Computed values

Task: estimate the r²SCAN result for MoS3TeW (space group No. 156) ((0001)-plane biaxial strain: +1.6%).
Answer: calculated energy gap 0.23 eV

Q: What does PBE0@PBE give for TeZn (space group No. 156)?
A: The calculated energy gap is 2.78 eV.
Measurements on TeZn (F-43m) find a band gap of 2.39 eV (2 K).

Task: estimate the PBE+D3(BJ) result for GaGe2Si (space group No. 2).
Answer: calculated energy gap 0.00 eV

Q: What does HSE give for ordered Sc0.75Al0.25N (space group No. 6) ((010)-plane biaxial strain: -3%)?
A: The calculated energy gap is 1.95 eV.

Q: What does HSE06@PBE give for ordered Mg0.5Zn0.5O (space group No. 160) ((0001)-plane biaxial strain: -0.8%)?
A: The calculated energy gap is 3.48 eV.
Experimentally, Mg0.5Zn0.5O (alloy, P63mc) has a band gap of 4.5 eV (film).

Q: What does HSE06@PBE give for WMoSe4 (space group Pmma) (-1% biaxial strain in the (100) plane)?
A: The calculated energy gap is 1.21 eV.
In the lab, Mo0.5W0.5Se2 (monolayer, P63/mmc) shows an optical gap of 1.65 eV (monolayer, 12 K, photoluminescence).

Task: estimate the HSE06@PBE result for α-PbO2-type GeO2.
Answer: calculated energy gap 3.12 eV
When GeO2 (rutile, P42/mnm) is measured, the optical gap is 5.35 eV (direct-allowed transition).

Q: What does WC give for rock-salt TiN (space group Fm-3m)?
A: The calculated energy gap is 0.00 eV.
Experiment gives TiN (Fm-3m) a band gap of 0 eV (rock-salt (B1), a metal, no gap).

Task: estimate the DFT-LDA result for chalcopyrite MgN2Si.
Answer: calculated energy gap 3.51 eV
Experiment gives MgN2Si (wurtzite-type superstructure, orthorhombic, Pna21) a band gap of 5.6 eV (powder, X-ray absorption and emission spectroscopy).

Q: What does GFN1-xTB (tight binding) give for a sheet of W2MoS4Se2?
A: The calculated energy gap is 1.82 eV.

Task: estimate the MS2 result for C2Hf3N3SiZr3 (space group No. 8) ((001)-plane biaxial strain: -0.8%).
Answer: calculated energy gap 0.00 eV

Q: What does HSE give for Sr2ZrTiO6 (space group I4/m) (-2.25% uniaxial strain along [110])?
A: The calculated energy gap is 4.19 eV.